Calculated properties

Compound, Symmetry, Case, Theory, Remark, Result, expt.
monoclinic sodium hydroxide, -, -, PBEsol, -, a-axis length 3.408 Å; b lattice parameter 3.375 Å; cell length c 5.671 Å; crystal density 2.127 g/cc; average distance from each atom to its closest neighbor 1.420 Å; conventional unit cell angle β 106.8 deg, NaOH (Cmcm): density 2.03 g/cm³
AlNb6Sb, "Pm-3, no. 200", "lead dopant on an aluminum site (Pb_Al), x_Pb = 12.5%", PBEsol, -, a-axis length 5.203 Å; average bond length at the dopant site (12 nearest neighbors) 2.990 Å; relative change in mean atomic volume 0.618 %, -
VTiO4, "P-42_1m, no. 113", -, PBEsol, -, a-axis length 4.562 Å; cell length c 5.771 Å; crystal density 4.503 g/cc; average distance from each atom to its closest neighbor 1.898 Å; minimum atomic pair distance r_min 1.873 Å, -
ordered In0.25Ga0.5Al0.25P, "Amm2, no. 38", -, r2SCAN, -, a-axis length 3.930 Å; b lattice parameter 7.861 Å; cell length c 11.15 Å, -
alpha-tin, -, -, PBE, -, a-axis length 6.655 Å; crystal density 5.351 g/cc; average distance from each atom to its closest neighbor 2.882 Å; average distance between Sn and its 4 nearest neighbours 2.882 Å, "a = 6.46 Å (diamond, gray tin), density 5.765 g/cm³ (diamond, 293 K)"
Mo3Fe3N, Fd-3m, -, PBE, not the ground state, a-axis length 11.01 Å, a = 11.086 Å (powder)
VWS2Te2, "P-6m2, no. 187", "antimony dopant on a tellurium site (Sb_Te), x_Sb = 12.5%", PBE+D3(BJ), -, a-axis length 3.248 Å; cell length c 13.17 Å; average bond length at the dopant site (3 nearest neighbors) 2.763 Å; relative change in mean atomic volume -0.447 %, -
Mo2SSe2Te, P3m1, "Br substituting for Se (site 1 of 2), 1 in 8", PBE+D3(BJ), -, a-axis length 3.290 Å; cell length c 12.83 Å; average bond length at the dopant site (3 nearest neighbors) 2.580 Å; relative change in mean atomic volume -0.277 %, -
ZrWS2Te2, "P-6m2, no. 187", "antimony dopant on a tellurium site (Sb_Te), sublattice concentration 1/8", rVV10, -, a-axis length 3.586 Å; cell length c 13.13 Å; average bond length at the dopant site (3 nearest neighbors) 2.815 Å; relative change in mean atomic volume -0.564 %, -
Ni8CoFe3, "Pmmm, no. 47", -, PBE, -, a-axis length 3.526 Å; b lattice parameter 3.573 Å; cell length c 10.57 Å, -
MgZn3SSe3, Pm, "Al substituting for Zn (site 5 of 6), 1 in 12", LDA, -, a-axis length 7.937 Å; b lattice parameter 3.978 Å; cell length c 11.19 Å; average bond length at the dopant site (4 nearest neighbors) 2.435 Å; relative change in mean atomic volume 1.496 %, -
MoTiLi2O6, "R3, no. 146", -, PBEsol, -, a-axis length 5.051 Å; cell length c 13.54 Å; crystal density 4.226 g/cc; average distance from each atom to its closest neighbor 1.862 Å; average distance between Li and its 6 nearest neighbours 2.121 Å, -
Ti3C2Si MAX phase, -, -, PBEsol, -, a-axis length 3.043 Å; cell length c 17.59 Å, "a = 3.067, c = 17.672 Å (312 MAX phase, hexagonal, 300 K, powder XRD)"
ordered SrCaSi0.5Ge0.5, "Pmn2_1, no. 31", "scandium dopant on a calcium site (Sc_Ca) (next to 1 Ge and 3 Si), sublattice concentration 1/8", PBEsol, -, a-axis length 4.878 Å; b lattice parameter 7.997 Å; cell length c 8.935 Å; average bond length at the dopant site (4 nearest neighbors) 2.830 Å; relative change in mean atomic volume -1.789 %, -
GeSi2N4, "Pm, no. 6", -, LDA, -, a-axis length 7.718 Å; b lattice parameter 2.952 Å; cell length c 7.725 Å, -
ordered RuGe0.5Si0.5, "P2_1, no. 4", "rhodium dopant on a ruthenium site (Rh_Ru) (next to 3 Ge, 6 Ru and 4 Si), sublattice concentration 1/16", PBE, -, a-axis length 4.805 Å; b lattice parameter 4.818 Å; cell length c 4.830 Å; average bond length at the dopant site (13 nearest neighbors) 2.759 Å; relative change in mean atomic volume 0.098 %, -
Cd2SnGeO6, R3, "Al substituting for Ge, 1 in 4", PBEsol, -, a-axis length 5.411 Å; cell length c 13.49 Å; average bond length at the dopant site (6 nearest neighbors) 1.930 Å; relative change in mean atomic volume 0.014 %, -
rock-salt indium(III) nitride, -, -, PBEsol, -, a-axis length 4.647 Å, -
GeSi2O6, "C2, no. 5", "aluminum dopant on a germanium site (Al_Ge), x_Al = 16.7%", PBE, -, a-axis length 8.861 Å; b lattice parameter 5.010 Å; cell length c 5.582 Å; average bond length at the dopant site (4 nearest neighbors) 1.757 Å; relative change in mean atomic volume 1.071 %, -
Al2Ga2NSb3, "P-4m2, no. 115", -, PBEsol, -, a-axis length 4.059 Å; cell length c 11.50 Å; crystal density 5.018 g/cc; average distance from each atom to its closest neighbor 2.450 Å; average distance between N and its 4 nearest neighbours 2.189 Å, -
aluminium fluoride (AlF3), "Cmcm, no. 63", "germanium dopant on an aluminum site (Ge_Al) (site 1 of 2), sublattice concentration 1/6", PBEsol, -, a-axis length 7.056 Å; b lattice parameter 12.17 Å; cell length c 7.221 Å; average bond length at the dopant site (6 nearest neighbors) 1.969 Å; relative change in mean atomic volume 3.003 %, -
Al5In, "C2/m, no. 12", -, PBE, -, a-axis length 5.113 Å; b lattice parameter 8.897 Å; cell length c 5.077 Å; crystal density 3.764 g/cc; average distance from each atom to its closest neighbor 2.891 Å; conventional unit cell angle β 107.4 deg, -
MnZn2Te3, Cm, -, PBE, -, a-axis length 7.611 Å; b lattice parameter 13.21 Å; cell length c 4.367 Å, -
TaTi2Si3C6, P3m1, -, r2SCAN, -, a-axis length 3.199 Å; cell length c 16.07 Å, -